With HSEsol, we obtain for Bi2MgSnO6 [#146] a calculated band gap of 4.27 eV.
Calculations on Zn3BeTe4 [#215] with Boltzmann equation in the hybrid HSE06 yield a share of the lattice thermal conductivity that is tunnelling between modes at 300 K by the Boltzmann equation in HSE06 of 0.93 %, a ratio of the best direction's lattice thermal conductivity to the worst's at 300 K by the Boltzmann equation in HSE06 of 1.00, a lattice thermal conductivity in its worst direction at 300 K by the Boltzmann equation in HSE06 of 15.04 W/(m K), a mean width of the phonons, as a share of their frequency, at 300 K by the Boltzmann equation in HSE06 of 0.65 % and a mean lattice thermal conductivity in HSE06 at 300 K of 15.04 W/(m K).
With Boltzmann equation in the hybrid HSE06, with Pt's mass set to 40, we obtain for ZnPt3O6 [#65] (temperature: 300, mass of: Pt, mass: 40.0) a share of the lattice thermal conductivity that is tunnelling between modes at 300 K by the Boltzmann equation in HSE06, with one element's mass changed of 2.00 %, a share of the heat-carrying phonons' scattering that is by four-phonon collisions at 300 K by the Boltzmann equation in HSE06, with one element's mass changed of 12.9 %, a free path beyond which half of the heat is carried at 300 K by the Boltzmann equation in HSE06, with one element's mass changed of 17.6 nm, a lattice thermal conductivity along a at 300 K by the Boltzmann equation in HSE06, with one element's mass changed of 17.72 W/(m K), a lattice thermal conductivity along b at 300 K by the Boltzmann equation in HSE06, with one element's mass changed of 11.51 W/(m K) and a lattice thermal conductivity along c at 300 K by the Boltzmann equation in HSE06, with one element's mass changed of 25.65 W/(m K).
Calculations on Na2CdGe2S6 [#9] with r2SCAN+rVV10 yield an energy of formation of -0.81 eV/atom.
Calculations on CaCdSi2P4 [#82] with r2SCANh yield an electronic permittivity of 8.87, a lowest optical vibration at Γ of 81 cm⁻¹ and a highest vibration at Γ, with the longitudinal shift of 540 cm⁻¹.
With DFT-r2SCAN, we obtain for Pd2Te [Pnma] a width of the hyperbolic range of photon energy of 0.00 eV, a chroma C* of 6, a lightness L* of 76, a redness a* of 3, a yellowness b* of 5 and a least plasma energy over polarisations of 3.24 eV.
Calculations on Ni2FeSbO6 [#146] with DFT-HSE06 yield a calculated least direct gap of 3.39 eV, a calculated band gap with spin-orbit coupling of 3.33 eV, a density of 6.24 g/cm³ and an energy above competing phases of 22 meV/atom.
Calculations on CaAl2O4 [#4] with DFT-r2SCAN yield a volume of 12.8 Å³/atom. As measured, CaAl2O4 (P21/c) has a volume of 12.76 Å³/atom (diffraction).